Within rVV10, SiBr4 in I-42m (remark: without LO-TO splitting) is found to have a highest Γ-point phonon frequency of 439 cm⁻¹.
Within r²SCAN, In7N3As3Sb in Imm2 (remark: without LO-TO splitting) is found to have a highest Γ-point phonon frequency of 482 cm⁻¹.
Within GAM, Zn₂La₂PSbO₂ in P4mm (+3% uniaxial strain along [100], other dimensions held) (remark: without LO-TO splitting) is found to have a highest Γ-point phonon frequency of 374 cm⁻¹.
Experiment gives ZnGeAs2 (I-42d) a highest zone-centre phonon of 276 cm⁻¹ (room-temperature micro-Raman). chalcopyrite ZnGeAs₂ in I4̄2d was studied in GGA-PBEsol (remark: without LO-TO splitting), where its highest Γ-point phonon frequency equals 268 cm⁻¹.